compound; space group; case; experimental value; functional; average volume per atom [Å3/atom]
NaLaSn2O6; Fm-3m; at 10 GPa; -; SevenNet-l3i5 (machine-learned potential); 12.8
In1 N2 Y1; P3m1, No. 156; -; -; DFT (r2SCAN); 13.6
NiAs-type nickel bismuthide; P6₃/mmc, No. 194; -; -; DFT (PBEsol); 18.9
SnZrSe4; P-3m1; -; -; DFT (LDA); 24.0
corundum-type gallium oxide; -; -0.75% uniaxial strain along [1-100]; unstrained Ga2O3 (C2/m): volume = 10.44 Å³/atom (273 K, diffraction); DFT (LDA); 9.6
Cr3 Ga1 O1; Pm3̄m, No. 221; at 10 GPa; -; SevenNet-l3i5 (machine-learned potential); 9.8
BaSrTi2O6; Cm; -0.8% biaxial strain in the (010) plane; -; MACE-MPA-0 (machine-learned potential); 12.7
ScB7N8; Amm2; -; -; GFN1-xTB (tight binding); 8.7
N3 V1 W2; P6̄, No. 174; -; -; DFT (PBEsol); 10.2
Bi1 Pb1; P4/mmm, No. 123; -; -; rSCAN; 31.8
Au1 Ge2 In2 Pt1; R3̄m, No. 166; -1.6% uniaxial strain along [11-20]; -; SevenNet-l3i5 (machine-learned potential); 22.2
SiC; P3m1; -1.5% biaxial strain in the (10-10) plane; unstrained SiC (R3m): volume = 10.36 Å³/atom (diffraction); PET-OMAD-S (machine-learned potential); 10.1
Br6 Cs2 In1 Li1; P4/mmm, No. 123; P4/mmm order with 67% unlike pairs; -; DFT (PBE); 34.8
O6 Pb2 Sn1 Ti1; P4/mmm, No. 123; -; -; DFT (LDA); 12.5
Cu2 O2 Sr1; I4₁/amd, No. 141; -; -; DFT (LDA); 13.8
Nb1 Si4 V2 Zr1; Pmm2, No. 25; -; -; DFT (PBEsol); 14.8